First-principles data

At the GLLB-SC level, Ga5P2As3 (Imm2) (-2% uniaxial strain along [010]) shows a calculated band gap of 1.72 eV. Experimentally, unstrained GaAs0.6P0.4 (alloy, F-43m) has a band gap of 1.91 eV (300 K).

At the PBEsol level, hexagonal close-packed molybdenum shows a volume of 15.6 Å³ per atom. Experiment gives Mo (Im-3m) a volume of 15.58 Å³/atom (diffraction).

At the GFN1-xTB (tight binding) level, Ge5C7 (P3m1) shows a bulk modulus of 86 GPa.

According to PBE0@PBE, antifluorite dipotassium hexachlororhenate (remark: not the ground state) has a largest spin moment on one atom of 2.202 μB. As measured, it has an ordered moment of 2.7 μB (for Re, neutron diffraction).

At the LDA level, HfTi3NbN5 (R3m) (+0.5% biaxial strain in the (0001) plane) shows a density of states within about 0.2 eV of the Fermi level of 0.410 states/eV per atom.

According to PBE, CrAl2N3 (Pmmn) (on the lattice of TiAl2N3) (remark: doubtful) has a density of states within about 0.4 eV of the Fermi level of 0.153 states/eV per atom and a spin polarisation near the Fermi level of 42.69 %.

At the PBE level, InGa2Al3N6 (Cm) (+2.4% biaxial strain in the (010) plane, other dimensions held) shows a mean distance to the nearest neighbour of 1.960 Å, a shortest distance from Ga to its first shell of neighbours of 1.969 Å and a longest distance from Ga to its first shell of neighbours of 2.095 Å.

According to PBE, Cs2LiLaCl6 (cesium lithium lanthanum chloride) (P4/mmm) (-2% biaxial strain in the (001) plane) has an energy relative to the unstrained cell of 4.398 meV/atom and a mean in-plane stress, positive in tension of -0.833 GPa.